orthorhombic HfSi [Cmmm] by RPBE → volume 18 Å³ per atom; vs experiment: HfSi (Pnma): volume = 16.97 Å³/atom (diffraction)
GeSi2O6 [C222], at 6 GPa by DFT (PBEsol) → volume 14 Å³ per atom